Computed values

When a 2D slab of InGaSe2 (bilayer, 0° twist, Se atop Se) is calculated with PBE+D3(BJ), the unit-cell parameter a is 3.885 Å, the mean nearest-neighbour (NN) spacing is 2.571 Å, the thickness between the outermost atoms is 13.99 Å and the vertical separation of the two layer centers is 8.856 Å.

We ran DFT (PBE) on PbSnSSe (space group No. 160) and found that its average volume per atom is 27.6 Å³/atom.

We ran WC on ScVSiGe (space group No. 6) (superlattice with a 1 + 1 repeat) and found that its average volume per atom is 15.8 Å³/atom.

When a 2D slab of platinum(IV) selenide (bilayer, 180° twist, Se above subsurface Se) is calculated with PBE+D3(BJ) (remark: doubtful), the electron affinity (EA) is 4.46 eV.

We ran PET-OMAD-S+D3(BJ) (machine-learned potential) on WMoSe2S2 (space group No. 187) (superlattice with a 2 + 2 repeat) and found that its B_0 is 79 GPa.

We ran DFT (r2SCAN) on Y3GaC (space group No. 221) and found that its calculated E_g is 0.00 eV.

When a 2D slab of tungsten(IV) oxide (double layer, 180° relative rotation, O facing a hollow of the other layer) is calculated with PBE0@PBE, the calculated lowest direct bandgap is 3.109 eV.

We ran DFT (PBE) on LaCeBr6 (space group No. 174) and found that its average volume per atom is 32.0 Å³/atom.

When Sn4SSe2Te (space group No. 47) is calculated with MACE-MPA-0 (machine-learned potential), the average volume per atom is 28.4 Å³/atom.

We ran PW91 on CoNiAgCuSn4 (space group No. 10) (superlattice with a 1 + 1 repeat) (remark: doubtful: it includes the strain energy of another functional's geometry) and found that its ΔH_f is -0.06 eV/atom.

We ran PBE+D3(BJ) on a 2D slab of MnBi2Te4 (bilayer, 0° twist, Te atop Bi) and found that its highest spin moment of any atom is 4.059 μB and its binding energy per unit area between the two layers is 0.392 J/m2.

We ran rev-vdW-DF2 on a sheet of GeBiSbS4 and found that its unit-cell parameter a is 3.888 Å, its mean nearest-neighbour (NN) spacing is 2.678 Å and its thickness between the outermost atoms is 10.12 Å.

We ran PET-OMAD-S (machine-learned potential) on zirconium(III) nitride (space group No. 194) and found that its average volume per atom is 11.7 Å³/atom. When ZrN (Fm-3m) is measured, the volume is 11.99 Å³/atom (diffraction).

We ran DFT (PBEsol) on K2La2BiSb (space group Pmm2) (2 + 2 superlattice) and found that its ΔH_f is -0.45 eV/atom.

When NbSiCSn (space group No. 31) is calculated with SCAN, the ΔH_f is 0.19 eV/atom.

We ran DFT-LDA on Ti2TaNbMo4 (space group No. 10) (superlattice with a 1 + 1 repeat) and found that its DOS within ~0.4 eV of E_F is 1.039 states/eV per atom.